Calculated properties

* tetragonal bismuth oxyselenide (space group I4/mmm), +3% (100) biaxial strain: DFT-r2SCAN volume 19.3 Å³/atom [lab value: unstrained Bi2O2Se (I4/mmm): volume 18.49 Å³/atom (diffraction)]
* rhombohedral ZnGaScO4 (space group R3m), +1.5% (0001) biaxial strain: SevenNet-0+D3(BJ) (machine-learned potential) volume 11.6 Å³/atom